SevenNet-0 (machine-learned potential) predicts that Hf₂ZrTiO₈ [Pmm2, No. 25] has a volume per atom of 11 Å3/atom. MACE-MPA-0 (machine-learned potential) predicts that CoPt₂Ni₃ [Cm, No. 8] ((100)-plane biaxial strain: +2.4%) has a volume per atom of 13 Å3/atom. PET-OMAD-S (machine-learned potential) gives AuIn₂ [R3m, No. 160] (+0.75% [0001] uniaxial strain) a volume per atom of 23 Å3/atom. Measurements on unstrained AuIn2 (Fm-3m) find a volume of 22.91 Å³/atom (diffraction). PET-MAD-S 1.6 (machine-learned potential) predicts that InSc₂AlN₄ [I4̄m2, No. 119] has a volume per atom of 11 Å3/atom.